Calculated properties

Task: estimate the WC result for CSi7 in Cm.
Answer: average DOS within approximately ±0.2 eV of the Fermi level 0.068 states/eV per atom

Task: estimate the DFT-PBEsol result for the (10-10) surface of CoAgSb2 in P-3m1 (13.9 Å film) (remark: doubtful: it includes the strain energy of another functional's geometry).
Answer: surface formation energy 0.96 J m⁻²

Task: estimate the DFT-PBE result for Nb2CN (10-10) in R-3m (3.6 Å thin film).
Answer: average DOS within approximately ±0.2 eV of the Fermi level 0.488 states/eV per atom

Q: What does DFT-PBE give for ordered Ga0.8Al0.2As in Cm?
A: The volume per atom is 23.9 Å3/atom.

Q: What does MACE-MPA-0 (machine-learned potential) give for GeSiO4 in P-421m?
A: The volume per atom is 8.9 Å3/atom.

Task: estimate the HSE06@PBE result for a neutral vacancy on the S sublattice in zinc-blende ZnS in F-43m (calculated in a cell of 32 atoms).
Answer: calculated width of the largest electronic gap close to E_F 2.987 eV and calculated HOMO-LUMO gap 2.987 eV
In experiments on undoped ZnS (β, F-43m), the band gap is 3.6 eV (0 K).

Task: estimate the DFT (LDA) result for germanium disulphide in P4_2/nmc.
Answer: volume per atom 20.5 Å3/atom
In experiments on GeS2 (I-42d), the volume is 22.88 Å³/atom (diffraction).

Task: estimate the TPSS result for a neutral H interstitial in PtHg4 in Im-3m (25-atom cell, Hg-rich) (remark: doubtful: it includes the strain energy of another functional's geometry).
Answer: defect formation enthalpy ΔH_f 0.79 eV